DFT results

| Crystal | Symmetry | System | experiment | Theory | Remark | Result |
|---|---|---|---|---|---|---|
| CuAu-ordered GaP0.5As0.5 | - | under biaxial strain of -3% in the (001) plane, other dimensions fixed | - | PBEsol | - | strain energy 23.46 meV atom⁻¹; ⟨σ∥⟩ (tension positive) -6.080 GPa |
| ScFeRh | Imma, orthorhombic | (001) in-plane biaxial strain of +1.5% | - | PBE | - | N(E) within ~0.2 eV of EF 0.830 states/eV per atom; DOS spin polarization near EF 0.77 %; largest local spin magnetic moment μ_spin 2.264 μB; strain energy 3.683 meV atom⁻¹; ⟨σ∥⟩ (tension positive) 2.616 GPa |
| ordered Sn0.2Si0.8C | P3m1, trigonal | (0001) in-plane biaxial strain of -0.8% | - | GFN1-xTB (tight binding) | without LO-TO splitting | highest optical phonon frequency at Γ 872 1/cm |
| ordered TiS1.5Te0.5 | R-3m, rhombohedral | - | - | PBEsol | - | crystal density 4.356 g/cm^3; ⟨dNN⟩ 2.464 angstrom; lattice constant a 7.136 angstrom; unit-cell parameter c 16.57 angstrom; mean distance d_avg of the 6 nearest atoms from the Ti site 2.493 angstrom |
| CaAgAs | P63/mmc, hexagonal | +3% strain applied along the [11-20] axis | - | PBEsol | - | strain energy 5.831 meV atom⁻¹; stress along the uniaxial loading direction (positive for tension) 3.068 GPa |
| RuV2NbO8 | Cmmm, orthorhombic | - | - | revPBE | doubtful: it includes the strain energy of another functional's geometry | formation energy -2.00 eV/atom |
| Fe3CoPt3Ni5 | Pmmm, orthorhombic | - | - | LDA | doubtful: it includes the strain energy of another functional's geometry | formation energy -0.08 eV/atom |
| SrBiSe2F | - | sheet | - | PBEsol | - | ⟨dNN⟩ 2.629 angstrom; thickness between the outermost atoms 11.72 angstrom; lattice constant a 4.098 angstrom; average Se-site bond length (first coordination sphere) 2.879 angstrom |
| SrCaZr2O6 | Cmmm, orthorhombic | - | - | PBEsol | - | formation energy -3.37 eV/atom |
| SnO2 | I4/m, tetragonal | +0.8% strain applied along the [001] axis | unstrained SnO2 (P42/mnm): volume = 11.92 Å³/atom (diffraction) | rigid-ion Morse (force field) | - | volume 15.1 Å³/atom |
| GaAsP2Se6 | P21, monoclinic | (100) in-plane biaxial strain of -1% | - | PBEsol | - | volume 23.4 Å³/atom |
| WMo3Te8 | Imm2 | at 6 GPa | - | rev-vdW-DF2 | - | calculated band-gap energy 0.34 eV |
| In3AlN3As | Pm | - | - | PET-OMat-S (machine-learned potential) | - | formation energy -0.18 eV/atom |
| SnPtS2Se2 | - | nanosheet, isotropic in-plane strain of +2.4% | - | HSE06 | doubtful: the k-points may have missed a band edge, or a crossing of bands | E_vac − E_CBM 4.63 eV |
| Ba2CaWS6 | I4/m, tetragonal | (100) in-plane biaxial strain of +3% | - | CHGNet 0.3.0+D3(BJ) (machine-learned potential) | - | volume 24.8 Å³/atom |
| BiSbSe2Te | - | sheet | - | PBE+D3(BJ) | - | ionization potential 5.56 eV |